Within PBE0, cubic antiperovskite Ca3SnO is found to have a theoretical direct band gap of 1.102 eV. In experiments on LuTaO4 (P2/c), the volume is 11.92 Å³/atom (diffraction). Within PBEsol, LuTaO4 (lutetium tantalate) (I4_1/a, #88) is found to have a mean atomic volume of 11.7 Å^3/atom. When NiSn (P63/mmc) is measured, the volume is 18.18 Å³/atom (diffraction). NiSn (C2/m, #12) was studied in r²SCAN, where its mean atomic volume equals 16.4 Å^3/atom. Within PBEsol, B11 TiAg (P4/nmm) (+1.6% uniaxial strain along [110], other dimensions held) is found to have a theoretical energy band gap of 0.00 eV. Within rSCAN, V3GaC (Cmcm, #63) (under 1.5 GPa pressure) is found to have a D(E) averaged from about 0.2 eV below to about 0.2 eV above EF of 0.569 states/eV per atom. Within r²SCAN, ordered Cd0.5Hg0.5S0.5Se0.5 (P3m1, #156) (-2.4% biaxial strain parallel to (0001), zero out-of-plane strain) (remark: without LO-TO splitting) is found to have an ω_max(Γ) of 268 cm-1. RuCoNiSi6 (Imm2, #44) was studied in MACE-MPA-0 (machine-learned potential) (remark: without LO-TO splitting), where its ω_max(Γ) equals 372 cm-1. Ag5NiSn2 (R3m, #160) was studied in PET-OMat-S (machine-learned potential), where its compression modulus equals 81 GPa. Within PBEsol, Hf3Ta2C3N2 (I4/mmm) (remark: without LO-TO splitting) is found to have an ω_max(Γ) of 658 cm-1. Within r²SCAN, In7PAs4Sb2 (R3m, #160) is found to have a unit-cell parameter a of 4.390 Å, a cell parameter along the c axis of 75.39 Å, a density of 5.455 g/cm3, an avg. NN distance rNN of 2.661 Å, a shortest In–X distance (X in the first shell) of 2.567 Å and a longest In–X distance (X = first-shell neighbor) of 2.837 Å. Ba2CdBr6 (P-31m, #162) was studied in HSE06, where its theoretical energy band gap equals 4.32 eV. ordered Zn4Al0.5Ga0.5 (C2/m, #12) ((001) in-plane biaxial strain of -1%) was studied in HSE06 (remark: doubtful: it relaxed to a cell whose proportions differ from the given one's by over 8%), where its theoretical energy band gap equals 0.00 eV. Within r²SCAN, Heusler TiPd2Al (Fm-3m, #225) is found to have an E_f of -0.78 eV/atom. Li2YbErF8 (I-4) was studied in r²SCAN0 (remark: 4f moments left out), where its net spin moment equals 0.25 Bohr magnetons per atom. ordered In0.5Ga0.5P (P3m1, #156) was studied in GFN1-xTB (tight binding), where its lowest ω_opt(Γ) (< 0 if imaginary) equals 54.45 cm-1. Within LDA, LiBi (P4/mmm, #123) is found to have a mean atomic volume of 22.3 Å^3/atom.